As measured, unstrained ZnO (wurtzite, P63mc) has a hole mass of 0.59 m_e (single value). ZnO [F-43m] (+2.4% uniaxial strain along [110], other dimensions held) was studied in DFT-LDA, where its hole mass (harmonic mean over directions) equals 0.334 m_e, its energy relative to the unstrained cell equals 4.720 meV/atom and its uniaxial stress, positive in tension equals 5.421 GPa.
fluorite-type barium chloride was studied in PET-OMAD-S (machine-learned potential) (remark: without LO-TO splitting), where its highest zone-center phonon frequency equals 158 cm⁻¹.
Within PET-OMat-S (machine-learned potential), cubic Laves phase CaNi2 is found to have a volume of 15.4 Å³ per atom.
Within r2SCAN meta-GGA, GaAlP2 [P-4m2] (+1% biaxial strain in the (001) plane) is found to have a mean electron effective mass of 0.30 electron masses.
As measured, GaAs (F-43m) at ambient pressure has a volume of 22.59 Å³/atom (diffraction). cubic gallium arsenide (P = 2 GPa) was studied in PBE+D3, where its volume equals 22.5 Å³ per atom.
When unstrained CaTe (Fm-3m) is measured, the volume is 31.93 Å³/atom (diffraction). rock salt calcium telluride [Fm-3m] (-1% biaxial strain parallel to (001)) was studied in DFT (PBEsol), where its volume equals 30.6 Å³ per atom.
When LiZnN (F-43m) is measured, the band gap is 1.91 eV (at an unstated temperature). half-Heusler lithium zinc nitride was studied in DFT-LDA, where its computed smallest direct gap equals 0.946 eV.
Al2GaNP2 [P3m1] (-2.25% equibiaxial strain in (0001), other strain components zero) was studied in r2SCAN meta-GGA, where its computed band gap equals 0.49 eV.